First-principles data

When trigonal Mg1 O2 Zn1 (space group P-3m1) (-0.5% uniaxial strain along [0001]) is calculated with DFT (r2SCAN), the a-axis length is 3.000 Å, the unit-cell parameter c is 14.61 Å, the theoretical density is 5.324 g/cm³, the mean nearest-neighbour distance is 2.111 Å, the minimum first-shell coordination distance d_min of O is 2.092 Å and the longest O bond length in the first coordination shell is 2.138 Å.
We ran MACE-MPA-0 (machine-learned potential) on trigonal Hg5 Mg1 S4 Te2 (space group P3m1) and found that its lowest zone-center optical phonon frequency (negative if imaginary) is 17.16 cm^-1.
When tetragonal Ba1 Bi2 Mn2 (space group I4/mmm) (at 1.5 GPa) is calculated with HISS, the volume is 30 Å^3/atom.
When tetragonal Cd1 Hg4 Te5 (space group I-4m2) is calculated with DFT (r2SCAN), the theoretical density is 7.267 g/cm³, the mean nearest-neighbour distance is 2.844 Å, the a-axis length is 4.661 Å, the unit-cell parameter c is 32.67 Å and the average Hg-site bond length (4 nearest neighbors) is 2.847 Å.
We ran DFT (r2SCAN) on TiMo2Pt (space group F-43m) and found that its volume is 16 Å^3/atom.
When rhombohedral As4 Bi1 Ga2 In3 (space group R3m) is calculated with DFT (r2SCAN), the lowest zone-center optical phonon frequency (negative if imaginary) is 21.73 cm^-1.
We ran PET-MAD-S 1.6 (machine-learned potential) on orthorhombic Co1 Hf2 N1 (space group Cmcm) (-1.6% uniaxial strain along [010]) and found that its lowest zone-center optical phonon frequency (negative if imaginary) is 57.14 cm^-1.
When tetragonal B1 C1 La4 Pd2 Zn2 (space group I4/mmm) (+1.2% uniaxial strain along [100]) is calculated with PET-MAD-S 1.6 (machine-learned potential), the volume is 23 Å^3/atom.
We ran DFT (PBEsol) on hexagonal yttrium disilicide (space group P6/mmm) (+3.6% uniaxial strain along [1-100]) and found that its average DOS within approximately ±0.2 eV of the Fermi level is 0.487 states/eV per atom, its average Fermi velocity is 7.155 10⁵ m/s and its uniaxial stress σ (positive in tension) is -1.171 GPa.
We ran DFT (PBEsol) on rhombohedral Al2 In3 P3 Sb2 (space group R3m) (remark: without LO-TO splitting) and found that its highest optical phonon frequency at Γ is 420 cm^-1.
When CdGa2Se4 (space group P-42m) is calculated with HISS, the volume is 26 Å^3/atom. Measurements on CdGa2Se4 (I-4) find a volume of 25.28 Å³/atom (diffraction).
We ran EAM (force field) on tetragonal Ag4 Au1 (space group I4/m) (at 2.5 GPa) and found that its lowest zone-center optical phonon frequency (negative if imaginary) is 97.23 cm^-1.
We ran hybrid DFT (HSE06) on Li5CuO4 (space group C2/m) and found that its calculated bandgap energy is 2.7 eV.
We ran DFT (r2SCAN) on rhombohedral Na1 Rh1 Se2 (space group R-3m) and found that its theoretical density is 5.789 g/cm³, its mean nearest-neighbour distance is 2.635 Å, its a-axis length is 3.778 Å, its unit-cell parameter c is 19.76 Å and its average Se-site bond length (3 nearest neighbors) is 2.520 Å.
We ran hybrid DFT (HSE06) on Mg2Cd2ZnTe5 (space group R3m) (+3.38% shear strain between [0001] and [1-100]) and found that its calculated lowest direct bandgap is 2.022 eV.
We ran mBJ on trigonal O6 Pd2 Zr1 (space group P-31m) (+0.5% uniaxial strain along [1-100]) and found that its calculated lowest direct bandgap is 2.130 eV.
When monoclinic Br1 Ge1 I1 (space group C2/m) is calculated with DD-RSH-CAM, the calculated bandgap energy is 3.1 eV.
When triclinic Ag1 Cu1 In2 S1 Se3 (space group P1) is calculated with DFT (r2SCAN), the mean S–neighbor distance (4 nearest neighbors) is 2.454 Å.
When monoclinic F1 Mg1 O2 Sb1 (space group P2₁/m) (-1% uniaxial strain along [001]) is calculated with vdW-DF, the strain energy is 0.251 meV/atom and the uniaxial stress σ (positive in tension) is -0.534 GPa.
When GaAuBi2 (space group R3m) (at 3 GPa) is calculated with DFT (r2SCAN) (remark: without LO-TO splitting), the highest optical phonon frequency at Γ is 186 cm^-1.
When tetragonal Ga1 Nb1 Zn2 (space group P4/mmm) (-2.25% uniaxial strain along [100]) is calculated with PET-OMat-S (machine-learned potential) (remark: without LO-TO splitting), the highest optical phonon frequency at Γ is 246 cm^-1.
We ran M06-SX on tetragonal O4 Pb1 Zr1 (space group I4₁md) and found that its calculated bandgap energy is 3.0 eV.
When cubic Mg4 S1 Se3 (space group Pm-3m) (-0.8% uniaxial strain along [110]) is calculated with DSH, the calculated bandgap energy is 3.1 eV.
We ran DFT (PBEsol) on trigonal Cu2 Hf1 P2 (space group P-3m1) (at 4 GPa) and found that its average DOS within approximately ±0.2 eV of the Fermi level is 0.128 states/eV per atom.